First-principles data

In3Sr (space group P63/mmc), (0001) surface, 5.0 Å film
functional: GGA-PBE
electron work function: 3.40 eV

GeSb₂S₂Te₂ (space group No. 160), isolated sheet, 2 layers
functional: optB88-vdW
remark: doubtful
electron work function: 3.94 eV

W₂MoS₃Se₃, P(Se) defect (site 3 of 3) in a sheet, 16.7% P
functional: LDA
remark: doubtful
electron work function: 5.72 eV

Ge₂Sb₂Te₅ (GST-225) (space group No. 8), (010)-oriented surface, 9.0 Å film
functional: GGA-PBE
remark: doubtful
electron work function: 4.64 eV
measured: Ge2Sb2Te5 (metastable rock salt, Fm-3m): work function = 5.1 eV (film, (111) face, laser photoemission)